Compound, Space group, System, Method, Remark, Result, observed
I₂KNa, R-3m, "(0001) biaxial strain, ε = +3%", PBEsol, without LO-TO splitting, top zone-centre optical mode 141 cm-1, -
Cu3Au-type Pd₃Sn, -, -0.5% axial strain in the [111] direction, MACE-MPA-0+D3(BJ) (machine-learned potential), -, volume 16.0 A^3/atom, unstrained Pd3Sn (Pm-3m): volume 15.71 Å³/atom (diffraction)
Co₃IrRh₂, Cm, -, PET-OMat-S (machine-learned potential), without LO-TO splitting, top zone-centre optical mode 259 cm-1, -
Al₅As₂InN₄, Cm, +1.2% axial strain in the [001] direction, PET-MAD-S 1.6 (machine-learned potential), -, strain energy per atom 0.941 meV/atom; uniaxial tensile stress (negative in compression) 1.716 GPa, -